Calculations on famatinite-type Ga3InP4 (I-42m) with DD-RSH-CAM with spin-orbit coupling yield a computed bandgap energy of 2.28 eV.
With hybrid DFT (HSE06), we obtain for Sr2OI2 (Ibam) a computed bandgap energy of 4.35 eV.
Calculations on thallium(I) orthovanadate (Imm2) with DD-r2SCANH with spin-orbit coupling yield a computed bandgap energy of 3.53 eV.
Calculations on sodium yttrium sulfide (R-3m) with hybrid DFT (HSE06) yield a computed bandgap energy of 3.27 eV. In the lab, NaYS2 (R-3m) shows a band gap of 4.01 eV (doped, band edge in photoluminescence excitation).